Task: estimate the GGA-PBEsol result for KLaCo4P4 (space group P4/mmm).
Answer: net moment 0.0 μB per atom

Task: estimate the HSE result for KRaSeF (space group P4/nmm).
Answer: energy of formation -2.4 eV per atom

Q: What does r²SCAN give for RbMgMnSb2 (space group P4_222)?
A: The energy of formation is -0.5 eV per atom.

Q: What does r²SCAN give for MnFeRuSb (space group F-43m)?
A: The shear modulus is 77 GPa and the Young's modulus is 200 GPa.

Task: estimate the r²SCAN result for ReCoSi (space group Cmcm).
Answer: volume 12 Å³ per atom

Task: estimate the r²SCAN result for NaLi2AlH6 (space group P2_1/c).
Answer: computed band gap 3.6 eV

Q: What does r2SCAN+U give for FeWO4 (space group Pc)?
A: The volume is 13 Å³ per atom.
Experimentally, FeWO4 (P2/c) has a volume of 11.66 Å³/atom (diffraction).

Task: estimate the r2SCAN+U result for TiTaO4 (space group Pc).
Answer: computed band gap 1.4 eV